According to HSE06 hybrid DFT, MgO8S2Sr in P-3m1 has a formation energy of -2.25 eV/atom.
According to AFQMC, CdH6MgSr in P312 has a cohesive energy of 2.226 eV/atom.
According to r2SCAN+rVV10, CaMnO6Si2 in R-3 (uniaxial ε_[11-20] = -3%, ε⊥ = 0) has a magnetic moment of 0.50 μB/atom.
According to LAK, CHf2 in P-3m1 (remark: doubtful: it includes the strain energy of another functional's geometry) has a formation energy of -0.73 eV/atom.
At the HSE06 hybrid DFT level, BeCdSeTe in Cc shows a calculated band gap of 2.59 eV.
At the r2SCAN meta-GGA level, ilmenite-type nickel titanium trioxide ([1-100] axis strained uniaxially by +3%) (remark: not the ground state) shows a magnetic moment of 0.40 μB/atom. In experiments on unstrained NiTiO3 (R-3), the saturation moment per atom is 0.446 μB (in a saturating field, 1.5 K, pulsed-field magnetisation).
According to PET-OMAD-S+D3(BJ) (machine-learned potential), Bi3S4Se2Y in Pm has a bulk modulus of 40 GPa.
At the WC level, C4HfNbTa2 in P2/m shows a density of states within about 0.2 eV of the Fermi level of 0.330 states/eV per atom.
According to GGA-PBEsol, delafossite YCuO2 in R-3m (+4.5% shear strain between [11-20] and [1-100]) (remark: doubtful: differences from other cells or methods may come from unequal k-meshes, smearings or other settings) has a mean lattice thermal conductivity at 300 K of 14.59 W/(m K), a lattice thermal conductivity across the c axis at 300 K of 13.79 W/(m K), a lattice thermal conductivity along the c axis at 300 K of 16.17 W/(m K) and a mean lattice thermal conductivity at 300 K with a single isotope of each element of 14.75 W/(m K).
At the r2SCAN meta-GGA level, As2CuGa3Te2 in P-4m2 ((110)-plane biaxial strain: +0.5%) shows a volume of 25.1 Å³/atom.
According to LAK, Nb2ScZn6 in P6/mmm (remark: doubtful: it includes the strain energy of another functional's geometry) has a formation energy of -0.15 eV/atom.
According to r2SCAN meta-GGA, wurtzite zinc telluride in P6_3mc ([11-20] axis strained uniaxially by +0.75%) has a calculated smallest direct gap of 1.805 eV. Measurements on ZnTe (P63mc) find a band gap of 2.3 eV (nanostructure, micro-photoluminescence of single nanowires at room temperature).
At the rev-vdW-DF2 level, GaAlSeS in P3m1 (remark: without LO-TO splitting) shows a highest zone-center phonon of 422 cm-1.
According to HSE06 hybrid DFT, Bi2In2Sn in C2/m ((100)-plane biaxial strain: -1%) has a volume of 29.0 Å³/atom.
According to r2SCAN meta-GGA, O5SiV2 in I4_1/amd has a lowest optical phonon at the zone centre (negative if imaginary) of 91.15 cm⁻¹.
At the r2SCAN+D3(BJ) level, AgO3Se in P-1 (remark: doubtful: it relaxed to a cell whose proportions differ from the given one's by over 8%) shows a shear modulus (Hill average) of 9.74 GPa, a Young's modulus (Hill average) of 26.14 GPa and a Poisson's ratio (Hill average) of 0.342.
According to Stillinger-Weber (force field), Cd2HgS3 in Imm2 has a volume of 24.9 Å³/atom.
At the PET-MAD-S 1.6 (machine-learned potential) level, CScY in P2/m shows a highest zone-centre vibration of the computed cell of 521.1 cm⁻¹ and an energy of mixing from Y2C and Sc2C in the R-3m structure of 14.97 meV/atom.
At the HSE06 hybrid DFT level, GaLaPd2 in R-3m shows a volume of 20.8 Å³/atom.
At the HSE06 hybrid DFT level, La3OY in Pm-3m (at 1 gigapascals) shows a lowest optical phonon at the zone centre (negative if imaginary) of 94.66 cm⁻¹.
At the r2SCAN meta-GGA level, PtAs2 in Pa-3 shows a lattice constant a of 6.009 Å, a density of 10.56 g/cm³ and a mean distance to the nearest neighbour of 2.447 Å. Experiment gives PtAs2 (Pa-3) a = 5.968 Å (pyrite, 298 K, X-ray diffraction) and a density of 10.58 g/cm³ (pyrite).
According to GGA-PBEsol, B3N2Sb in P3m1 has a lowest optical phonon at the zone centre (negative if imaginary) of 84.97 cm⁻¹.
According to DFT-LDA, AlPbTe3 in P-31m has a density of states within about 0.2 eV of the Fermi level of 0.619 states/eV per atom.
At the HSE06 hybrid DFT level, Ga4N2PSb in R3m shows a formation energy of -0.11 eV/atom.